Calculated properties

1. ScAl5N6 (P3m1): DFT (PBEsol) computed smallest direct gap 2.988 eV
2. BeCd₂S₃ (Cmc2₁, orthorhombic): HSE06 hybrid DFT computed smallest direct gap 3.118 eV
3. InAlWO₆ (P-31c, trigonal): DFT-LDA computed smallest direct gap 2.782 eV
4. TeAsI (P3m1, trigonal): r²SCAN+D3(BJ) computed smallest direct gap 1.266 eV
5. BaAl₂Te₂Se₂ (Pnc2, orthorhombic): r2SCAN meta-GGA computed smallest direct gap 2.732 eV
6. ZrTiO₄Br₄ (C2, monoclinic): r²SCANh computed smallest direct gap 3.130 eV
7. MgGeN₂ (R3m, rhombohedral): r²SCAN50 computed smallest direct gap 4.680 eV [measured: MgGeN2 (Pna21): band gap 4.28 eV (film, optical transmittance)]
8. Al₃P₂As (I-4m2, tetragonal), at a pressure of 2 GPa: WC computed smallest direct gap 1.755 eV
9. 1T-HfS₂, at a pressure of 2 GPa: DFT-LDA computed smallest direct gap 1.374 eV
10. MgSc₂GeO₆ (P-3m1, trigonal), +1.6% (0001) biaxial strain, out-of-plane dimension fixed: HSE06 hybrid DFT computed smallest direct gap 0.322 eV
11. Hg₂MgZn₃S₆ (Cm, monoclinic), sheared by +2.25% between the [001] and [010] axes: B3LYP computed smallest direct gap 2.130 eV
12. PbZn₃Se₄ (P-43m, cubic), constrained to the PbZn₃S₄ lattice: HISS+SOC computed smallest direct gap 1.872 eV
13. SrTiO₃ (P2₁/m, monoclinic): HSE06 hybrid DFT computed smallest direct gap 5.891 eV [measured: SrTiO3 (perovskite, Pm-3m): smallest direct gap 3.75 eV (ellipsometry)]
14. C (Fd-3m, cubic), +2.4% uniaxial deformation along [111], cell otherwise fixed: HSE12s computed smallest direct gap 6.595 eV [measured: unstrained C (Fd-3m): smallest direct gap 7.3 eV (ultraviolet reflectance with Kramers-Kronig analysis)]
15. Cs₂PoI₆ (I4/m, tetragonal), +1.5% isotropic strain within the (001) plane: HSEsol computed smallest direct gap 2.504 eV
16. Pb₃Zn₂SeTe₄ (R3m, rhombohedral): HSE06 hybrid DFT computed smallest direct gap 1.465 eV, hole mass (harmonic mean over directions) 0.432 m_e